Computed values

PBEsol gives Pt5Ge [C2/m] (remark: without LO-TO splitting) a top optical phonon of 240 cm-1. HISS gives ordered Mg0.4Zn0.6S0.4Se0.6 [R3m] a computed smallest direct gap of 3.245 eV. r2SCAN gives Cs2AgBiCl6 double perovskite [Fm-3m] (-2.4% biaxial strain in the (001) plane) a density of 4.293 g/cm³, a mean distance to the nearest neighbour of 2.858 Å, a shortest distance from Cs to its first shell of neighbours of 3.732 Å, a longest distance from Cs to its first shell of neighbours of 3.819 Å and a strain normal to the (001) plane of 2.116 %. PBEsol predicts that K4H2SeSI2 [Pm] has a mean electronic relative permittivity of 3.044 and a long-wavelength refractive index (mean over directions) of 1.745. LC-ωPBE predicts that K2GaCoO4 [Pm] (using the K2AuCoO4 cell parameters) has a computed band gap of 9.2 eV. OFR2 predicts that TiCuAl4 [I4/mmm] has a density of states within about 0.2 eV of the Fermi level of 0.883 states/eV per atom. PET-OMAD-S (machine-learned potential) gives TiRhAl6 [P4/mmm] a lowest optical phonon at the zone centre (negative if imaginary) of 47.46 cm⁻¹. BLYP+SOC predicts that Fr2Cs2CuBr3 [Cmmm] has a transverse speed of sound in a polycrystal of 1.065 km/s and an elastic Debye temperature of 91.84 K. PBEsol predicts that CsKOsO4 [I-4] has a bulk modulus of 16 GPa. HSE06 predicts that KTl2AlF6 [Fm-3m] has a computed smallest direct gap of 5.891 eV. SevenNet-l3i5 (machine-learned potential) predicts that Cu4Hg2SiGeS8 [Pm] has a lowest optical phonon at the zone centre (negative if imaginary) of 35.10 cm⁻¹. r2SCAN predicts that YZrIr2Al [I-4m2] has a density of 9.881 g/cm³, a mean distance to the nearest neighbour of 2.721 Å, a lattice constant a of 4.130 Å, a lattice constant c of 11.65 Å and a mean distance from the Zr site to its 8 nearest neighbours of 2.774 Å. PBEsol predicts that Mo3N2 [R-3c] has a bulk modulus of 340 GPa. PBEsol gives VZnGa2 [P4/mmm] an energy of formation of -0.1 eV/atom. rVV10 gives ordered LiAlS1.5Se0.5 [C2] (remark: doubtful) a hole mass (harmonic mean over directions) of 0.735 m_e. MACE-MPA-0 (machine-learned potential) gives KAlO2 [P63/mmc] an energy of formation of -2.5 eV/atom. Measurements on KAlO2 (Pbca) find a formation enthalpy of -1141 kJ/mol (298 K). HSE06 gives LaY4 [I4/m] a density of states within about 0.2 eV of the Fermi level of 1.383 states/eV per atom. r²SCAN+D3(BJ)-ATM predicts that zinc metasilicate (ZnSiO3) [R3c] has a static permittivity of 25. MN12-SX gives AgBi3S6 [P-1] (+0.8% axial strain in the [010] direction) a computed band gap of 0.0 eV. HSE06 predicts that ordered In0.2Ga0.8P0.4As0.6 [R3m] (biaxial ε∥ = +1.2%, (0001) plane) has a volume of 23 Å³/atom. PBEsol gives tetragonal diiron boride [I4/mcm] a volume of 9 Å³/atom. When it is measured, the volume is 9.24 Å³/atom (diffraction). HSE06 predicts that ordered AlP0.5As0.25Sb0.25 [R3m] has a computed smallest direct gap of 1.414 eV. r2SCAN gives Cs2RbTlCl4 [I4/mmm] (-1% uniaxial strain along [001]) (remark: without LO-TO splitting) a top optical phonon of 147 cm-1. HSE06 gives YFe2Ge2 [I4/mmm] (remark: doubtful: it relaxed to a cell whose proportions differ from the given one's by over 8%) a density of states within about 0.4 eV of the Fermi level of 0.277 states/eV per atom, a spin polarisation near the Fermi level of -37.57 % and a largest spin moment on one atom of 3.141 μB.